{"formula": "Pb6S5Se", "sg": "C2/m", "case": "(100) plane strained biaxially by +1.5%", "xc": "PBEsol", "remark": "doubtful: the gap is so narrow that the bands may be crossed or inverted", "theoretical energy band gap [eV]": 0.12}
{"formula": "MoSSe", "sg": "P3m1", "xc": "HSE06@PBE", "theoretical energy band gap [eV]": 0.97, "lab value": "MoSSe (P3m1): optical gap = 1.78 eV (film, 1 layer, 0 K, photoluminescence of the neutral exciton)"}
{"formula": "RbLaAsCl", "sg": "R3m", "case": "+1% biaxial strain in the (0001) plane", "xc": "HSE06@PBE", "theoretical energy band gap [eV]": 2.68}
{"formula": "ordered Si0.5Ge0.5", "sg": "P3m1", "case": "+1.6% biaxial strain in (0001), no Poisson relaxation", "xc": "GW (G₀W₀@PBE)", "theoretical energy band gap [eV]": 0.73, "lab value": "Si0.5Ge0.5 (alloy, amorphous): optical gap = 1.45 eV (film, hydrogenated a-Si,Ge:H, about 50 at.% Ge, glow discharge, Tauc plot)"}
{"formula": "ordered InSe0.25S0.75", "sg": "P1", "case": "+1.5% biaxial strain in (001), no Poisson relaxation", "xc": "PBE+D3(BJ)", "theoretical energy band gap [eV]": 0.87}
{"formula": "Hg6Si2O7", "sg": "C2/m", "case": "+2% biaxial strain in the (010) plane", "xc": "HSE06@PBE", "theoretical energy band gap [eV]": 1.76}
{"formula": "Zn3In2Te6", "sg": "P3m1", "xc": "PBE+D3(BJ)", "theoretical energy band gap [eV]": 0.00}
{"formula": "wurtzite CdTe", "sg": "P63mc", "xc": "PBE", "theoretical energy band gap [eV]": 0.64, "lab value": "CdTe (P63mc): band gap = 1.47 eV (film, UV-Vis absorption)"}
{"formula": "WMoSTe3", "sg": "P3m1", "case": "ε_[11-20] = +1%, uniaxial", "xc": "HSEsol", "theoretical energy band gap [eV]": 0.82}
{"formula": "TaNbO5", "sg": "P2/m", "xc": "HSE06@PBE", "theoretical energy band gap [eV]": 3.79}
{"formula": "cadmoselite (CdSe)", "xc": "PBEsol", "theoretical energy band gap [eV]": 0.54, "lab value": "band gap = 1.74 eV (hexagonal)"}
{"formula": "LuScO3", "sg": "P3m1", "xc": "PBEsol", "theoretical energy band gap [eV]": 3.57}